Simulation summary

crystal; space group; case; functional; result; expt.
Cs₂SiP₂; Ibam; -; PBE; cell volume per atom 34.3 Å3/atom; volume 32.66 Å³/atom (diffraction)
Lu₂Zr₂BS₃; P3̄m1; -; PBE; magnetic moment per atom 0.00 μB/atom; -
Be₃Ti₇N₉; R3m; -; PBE; ΔE_f -1.50 eV per atom; -
CoTeO₃ (cobalt tellurite); Pnma; u: 5.6, j: 0.61, kelvin: 600; PBEsol+DMFT on the frontier bands at 600 K with U = 5.6 eV and J = 0.61 eV, paramagnetic; "band gap in the paramagnetic state (frontier-band DMFT) 2.9 eV; screened local moment along a single axis in paramagnetic frontier-band DMFT 3 Bohr magnetons; single-axis instantaneous local moment (frontier-band DMFT) 2.99 Bohr magnetons"; -
Mn₆ZnInC₂; Fm3̄m; -; r2SCAN; magnetic moment per atom 0.00 μB/atom; -
LaMnO₃ (lanthanum manganite); P2₁/c; -; r2SCAN+U; cell volume per atom 12.2 Å3/atom; LaMnO3 (Pnma): volume 12.24 Å³/atom (diffraction)
Ba₃NF₃; Pm3̄m; -; HSE06; magnetic moment per atom 0.00 μB/atom; -
Ca₂TeCl₂; R3̄m; -; r2SCAN+rVV10; magnetic moment per atom 0.00 μB/atom; -
KBeSb; P6̄m2; -; r2SCAN; calculated minimum direct band gap 1.57 eV; -
SbO₂F; I4/m; -; r2SCAN+rVV10; ΔE_f -1.74 eV per atom; -
Ba2AsCl; R-3m; -; r2SCAN+rVV10; cell volume per atom 35.9 Å3/atom; -
Mn(HCO3)2; C2/c; -; r2SCAN+U+rVV10; decomposition energy ΔE_d (compound minus competing phases) 28 meV/atom; -
Y₃RhTe₄; R3m; -; r2SCAN+rVV10; "shear modulus μ 16 GPa; tensile modulus 40 GPa"; -
Ca4MnO5; I4/mmm; -; r2SCAN+U; cell volume per atom 13.2 Å3/atom; -
CrF₃ (chromium(III) fluoride); Pm3̄m; -; r2SCAN+U; ΔE_f -3.01 eV per atom; CrF3 (hexagonal, R-3c): formation enthalpy -1159 kJ/mol (298 K)
CsRbFe₂Te₄; C2; -; r2SCAN+rVV10; cell volume per atom 36.3 Å3/atom; -